First-principles data

| crystal | space group | lab value | theory | remark | result |
|---|---|---|---|---|---|
| In2SeS | R3m | - | rev-vdW-DF2 | - | hole mass (harmonic mean over directions) 0.216 m_e; shear modulus (Hill average) 15.42 GPa; Young's modulus (Hill average) 38.89 GPa; elastic constant C11 67.74 GPa; elastic constant C12 21.63 GPa |
| LiBSnO4 | I-4 | - | DFT-PBEsol | without LO-TO splitting | top optical phonon 920 cm-1 |
| cubic Li2S | - | volume = 15.62 Å³/atom (diffraction) | PET-OMat-S (machine-learned potential) | - | volume 15.4 Å³/atom |
| hcp Lu | - | volume = 29.69 Å³/atom (diffraction) | DFT-PBE | - | volume 29.1 Å³/atom |